formula	space group	case	method	remark	mean atomic volume [Å^3/atom]	experiment
Ba-Pd-Li-In compound BaPdLiIn	R3m	-	r²SCAN+SOC	-	27.6	-
ordered Sn$_{0.125}$Ge$_{0.125}$Si$_{0.75}$	Cm	-	r2SCAN meta-GGA	-	22.1	-
Sc$_{3}$C (scandium carbide)	R$\bar{3}$m	-	DFT-LDA	-	18.4	-
B$_{5}$N$_{2}$P$_{2}$Sb	R3m	-	N12	doubtful: it relaxed to a cell whose proportions differ from the given one's by over 8%	10.1	-
Pd-Ni compound Pd$_{4}$Ni	I4/mmm	ε_[110] = +2%, uniaxial	MACE-MPA-0 (machine-learned potential)	-	14.7	-
Mo$_{2}$WSe$_{6}$ (molybdenum tungsten selenide)	Cm	-	GFN1-xTB (tight binding)	doubtful: it relaxed to a cell whose proportions differ from the given one's by over 8%	19.5	-
MgHfN$_{2}$ (magnesium hafnium nitride)	I4$_{1}$/amd	ε_[100] = +3.6%, uniaxial	r2SCAN meta-GGA	-	11.3	-
N$_{2}$OTiZr	C2/m	-	HSE06 hybrid DFT	-	12.1	-
Ag$_{2}$TiCl$_{6}$ (silver titanium chloride)	R$\bar{3}$	-	vdW-DF3-opt1	-	22.0	-
Ga3SbN3As	P3m1	-	MACE-MPA-0 (machine-learned potential)	-	16.1	-
rock-salt LaN	Fm-3m	-	DFT (PBEsol)	-	18.1	volume 18.62 Å³/atom (diffraction)
MgSe (magnesium selenide)	P4$_{2}$/mnm	-	r2SCAN meta-GGA	-	27.3	-
ordered Ga$_{0.8}$Al$_{0.2}$P	Imm2	-	DFT (PBEsol)	-	20.2	-
La4Pd3PtBi4	P-43m	-	r2SCAN meta-GGA	-	27.7	-
Zr$_{2}$Se (zirconium selenide)	P6$_{3}$/mmc	biaxially strained by +1% in the (11$\bar{2}$0) plane	DFT-LDA	-	21.0	unstrained Zr2Se (Pnnm): volume 19.91 Å³/atom (diffraction)
B2 IrAl	Pm-3m	-1.5% uniaxial strain along [001]	r2SCAN meta-GGA	-	13.3	-
FNa$_{3}$Te	Pm$\bar{3}$m	-	PET-OMAD-S+D3(BJ) (machine-learned potential)	-	19.1	-
OSe$_{3}$Te	P1	-	MACE-MPA-0 (machine-learned potential)	-	28.6	-
B$_{2}$Na$_{2}$O$_{6}$Zr	R$\bar{3}$m	-	optB88-vdW	-	11.7	-
Ti-W-Al compound Ti$_{3}$WAl$_{4}$	C2/m	-	HSE06 hybrid DFT	-	15.6	-
ordered AlAs$_{0.8}$Sb$_{0.2}$	Imm2	-	HISS	-	23.8	-
AgBrI$_{5}$Na$_{2}$Y	P1	-	r²SCAN+D3(BJ)-ATM	-	36.7	-
Cd2Mg3ZnS6	P1	-	r2SCAN meta-GGA	-	23.0	-
GaBiS (gallium bismuth sulfide)	C2/m	-	HSE06+D3(BJ)	-	25.2	-